First-principles data

Q: What does HSE06 give for Be3(SO4)2Cl2 (I-4)?
A: The calculated band gap is 8.2 eV.

Task: estimate the r2SCAN result for K2CaBeF6 (Fm-3m).
Answer: calculated band gap 8.2 eV

Task: estimate the HSE06 result for Li7N2Cl (R-3m).
Answer: calculated band gap 2.5 eV

Q: What does r2SCAN+U+rVV10 give for Ga(OH)3 (Cc)?
A: The calculated band gap is 4.8 eV.

Q: What does r2SCAN+U give for Cs2MnBr2Cl4 (I4/mmm)?
A: The calculated band gap is 0.9 eV.

Task: estimate the HSE06 result for BeSi4As2 (I41/amd).
Answer: calculated band gap 1.0 eV

Task: estimate the r2SCAN+rVV10 result for the potassium silver vanadium selenide K2AgVSe4 (Fddd).
Answer: calculated band gap 1.3 eV

Task: estimate the r2SCAN result for Sr2CrSbO6 (R-3).
Answer: calculated band gap 1.9 eV

In the lab, YAl3(BO3)4 (R32) shows an optical gap of 7.29 eV (vacuum-ultraviolet transmission cutoff).
Task: estimate the r2SCAN result for YAB (YAB).
Answer: calculated band gap 6.1 eV

Q: What does r2SCAN+D4 give for C10S4Cl4 (P-1)?
A: The calculated band gap is 1.6 eV.

Task: estimate the HSE06 result for rubidium hydroxide (P4mm).
Answer: calculated band gap 5.6 eV

Q: What does r2SCAN give for Ba2CaSi2O7 (P-421m)?
A: The calculated band gap is 4.8 eV.

Q: What does r2SCAN give for the cesium bismuth gallium oxide CsBi2GaO5 (C2/m)?
A: The calculated band gap is 2.7 eV.

Task: estimate the HSE06 result for sodium tetrathiotantalate (I-43m).
Answer: calculated band gap 3.1 eV

Q: What does HSE06 give for 2H-LiNbSe2?
A: The calculated band gap is 1.1 eV.

Q: What does r2SCAN+rVV10 give for BaBe2N2 (I4/mcm)?
A: The calculated band gap is 1.6 eV.